DFT results

monoclinic ZrTi$_{5}$N$_{6}$ (C2/m) was studied in PBE, where its volume equals 10.1 A^3/atom. Within PBE, tetragonal AgAlMn$_{2}$O$_{6}$ (P4/mmm) is found to have a volume of 10.4 A^3/atom. spinel ZnIn$_{2}$O$_{4}$ (Fd$\bar{3}$m) (+0.5% isotropic strain within the (001) plane) was studied in HSE06@PBE, where its calculated band gap equals 2.60 eV. monoclinic VSnS$_{4}$ (P2/m) (-3% isotropic strain within the (100) plane) was studied in LDA, where its net spin moment equals 0.10 μ_B/atom. Within SCAN, ZrBeSi (P63/mmc) is found to have a calculated band gap of 0.00 eV. rhombohedral erbium niobium oxide (ErNbO2) (#166) was studied in PBEsol, where its volumetric mass density equals 10.32 g/cm3, its average distance from each atom to its closest neighbor equals 2.260 Å, its lattice parameter a equals 3.236 Å, its unit cell dimension c equals 15.55 Å and its mean distance between the erbium site and the 6 closest atoms equals 2.303 Å. hcp Zn (P6$_{3}$/mmc) was studied in PBE, where its density of states within about 0.2 eV of the Fermi energy equals 0.181 states/eV per atom and its Fermi velocity averaged over the Fermi surface equals 14.64 10⁵ m/s. Within LDA, monoclinic HgCu$_{4}$S$_{3}$Se$_{2}$ (Cm) is found to have a calculated band gap of 0.00 eV. Within MACE-MPA-0 (machine-learned potential), monoclinic LiAg$_{3}$Rh$_{2}$O$_{6}$ (C2/m) (uniaxial [001] strain of +4.5%, laterally clamped) is found to have a strain energy E$_{s}$ of 18.41 meV/atom and an applied uniaxial stress (σ > 0 for tension) of 9.992 GPa. trigonal W$_{2}$SSe$_{3}$ (P3m1) was studied in rev-vdW-DF2, where its calculated min. direct gap equals 0.891 eV. monoclinic NbW$_{2}$Ta (P2/m) (-0.8% isotropic strain within the (001) plane) was studied in PET-OMat-S (machine-learned potential), where its volume equals 17.0 A^3/atom. trigonal In$_{2}$NSb (P3m1) was studied in optB88-vdW (remark: doubtful), where its Fermi velocity averaged over the Fermi surface equals 3.485 10⁵ m/s. monoclinic Sn$_{5}$C$_{3}$ (Cm) was studied in optB88-vdW, where its density of states within about 0.2 eV of the Fermi energy equals 0.234 states/eV per atom. Within MACE-MPA-0 (machine-learned potential), Cs3TlCl6 (Fm-3m) is found to have a volume of 40.3 A^3/atom. Within MACE-MPA-0 (machine-learned potential), trigonal Pb$_{4}$Ta$_{2}$O$_{9}$ (P$\bar{3}$m1) is found to have a volume of 16.4 A^3/atom. A two-dimensional crystal of BaSiCS (at the lattice parameters of PbSiCS) was studied in HSE06, where its calculated band gap equals 0.24 eV. BeCd2S2Se (P3m1) was studied in PBE, where its volume equals 23.1 A^3/atom. Within PBE+D3(BJ), trigonal BiSbSe$_{2}$ (P3m1) (at the lattice parameters of BiSbTe$_{2}$) is found to have an average distance from each atom to its closest neighbor of 2.945 Å and a first-shell ⟨d⟩ at the Se site of 3.092 Å. monoclinic Ge$_{3}$Si$_{5}$ (Cm) (ε_[100] = +0.75%, uniaxial) was studied in GFN1-xTB (tight binding), where its hole effective mass (harmonic mean over directions) equals 0.194 m_0, its strain energy E$_{s}$ equals 0.495 meV/atom and its applied uniaxial stress (σ > 0 for tension) equals 0.930 GPa. monoclinic VWNbO$_{6}$ (Cm) was studied in PET-OMat-S (machine-learned potential) (remark: doubtful: it relaxed to a cell whose proportions differ from the given one's by over 8%), where its volume equals 12.7 A^3/atom. hexagonal HfWN$_{2}$ (P$\bar{6}$m2) (under +4.5% shear between [0001] and [11$\bar{2}$0]) was studied in MACE-MPA-0 (machine-learned potential), where its strain energy E$_{s}$ equals 5.631 meV/atom and its τ$_{shear}$ equals 3.745 GPa. Within SevenNet-0 (machine-learned potential), orthorhombic Ru$_{3}$Ir (Pmm2) is found to have a ΔH$_{f}$ of -0.04 eV per atom. BaMoP2O8 (C2/m) was studied in PBE (remark: doubtful: differences from other cells or methods may come from unequal k-meshes, smearings or other settings), where its maximum local spin moment equals 1.566 Bohr magnetons. Measurements on it find an ordered moment of 1.42 μB (monoclinic yavapaiite-type, for Mo, 1.5 K, neutron powder diffraction). Within PBEsol, double perovskite Ba$_{2}$LuSbO$_{6}$ is found to have an average distance from each atom to its closest neighbor of 2.206 Å, a lattice parameter a of 8.326 Å and a mean distance between the lutetium site and the 6 closest atoms of 2.162 Å.